DFT results

| formula | symmetry | case | functional | remark | result | observed |
|---|---|---|---|---|---|---|
| Sr4Zr3O10 | I4/mmm | -1% uniaxial strain along [110] | PET-MAD-S 1.6 (machine-learned potential) | - | energy relative to the unstrained cell 0.849 meV/atom; uniaxial stress, positive in tension -1.901 GPa | - |
| RuWO₅ | C2/c | - | HSE06 | doubtful: it includes the strain energy of another functional's geometry | energy of formation -1.3 eV/atom | - |
| Rh₄AuCd₃ | P4/mmm | - | r²SCAN | - | density of states within about 0.2 eV of the Fermi level 1.224 states/eV per atom | - |
| RbLi₂BrCl₂ | Immm | -0.8% strain applied along the [010] axis | r²SCAN | - | volume 24 Å³/atom | - |
| Ti₃Pt₃GeSi₂ | Imm2 | - | HLE17 | - | hole mass (harmonic mean over directions) 0.829 m_e; median energy of the optical transitions 2.395 eV | - |
| C10H10FeN4O10 | P-1 | at 4.5 GPa | r2SCAN+rVV10 | - | volume 8 Å³/atom | C10H10FeN4O10 (P-1) at ambient pressure: volume = 10.39 Å³/atom (298 K, diffraction) |
| 21R-SiC | R3m | - | GGA-PBEsol | - | calculated band gap 1.7 eV | band gap = 2.86 eV (21R, 4.2 K, indirect, exciton gap (exciton binding energy not added)) |
| CaNaAuGeS4 | C2 | -1.5% biaxial strain in the (010) plane | HSE06 | - | calculated band gap 2.8 eV | - |
| MgAlInPbO₆ | R3 | - | r2SCAN+rVV10 | doubtful | hole mass (harmonic mean over directions) 1.931 m_e | - |
| MoPt₅Cu₄ | P4/mmm | - | GGA-PBEsol | without LO-TO splitting | top optical phonon 244 cm-1 | - |
| BaSrRhGe | R3m | - | r2SCAN-L | doubtful: it includes the strain energy of another functional's geometry | energy of formation -0.5 eV/atom | - |
| Ti4MoSe8 | C2/m | - | GGA-PBEsol | - | energy of formation -1.0 eV/atom | - |
| W₂Mo₂SSe₇ | P3m1 | ε_biax = +0.5% in the (0001) plane | HSE06@PBE | - | calculated band gap 1.0 eV | - |
| PrSCl | P4/nmm | - | HSE06 | - | largest spin moment on one atom 1.906 μB | - |
| WMn₂InB₄ | Pmmm | - | GGA-PBEsol | - | lowest optical phonon at the zone centre (negative if imaginary) 71.39 cm⁻¹ | - |
| In₃Ga₄NAs₆ | Cm | - | GGA-PBEsol | - | energy of formation -0.2 eV/atom | - |